Computed values

With DFT-r2SCAN, we obtain for LaBiV2O8 in I-4m2, no. 119 a volume of 14.8 Å³/atom.
Calculations on Ba2AgTeO6 in I4/m with DFT-r2SCAN yield a volume of 14.8 Å³/atom.
Calculations on bismuth dioxide (BiO2) in Pnna, no. 52 with DFT-r2SCAN yield a volume of 14.9 Å³/atom. Experimentally, BiO2 (P21/m) has a volume of 23.80 Å³/atom (298 K, diffraction).
With DFT-r2SCAN, we obtain for Gd2ZnTiO6 in P2_1/c, no. 14 a volume of 11.6 Å³/atom.